DFT results

Formula & Symmetry & Case & experiment & Method & Result \\
\hline
2H delafossite CuAlO2 & - & - & volume = 9.99 Å³/atom (diffraction) & DFT-PBE & volume 10.4 Å^3/atom \\
CsPbI3 & Pm-3m & cell parameters taken from CsPbBr3 & - & hybrid DFT (HSE06) & computed minimum direct band gap 1.127 eV \\
ZrSnSe4 & - & 2D sheet, biaxial in-plane strain ε = -0.8% & - & DFT-PBEsol & work function Φ 5.79 eV \\
InS & P63/mmc & - & InS (Pnnm): volume = 23.29 Å³/atom (diffraction) & vdW-DF-cx & volume 26.6 Å^3/atom \\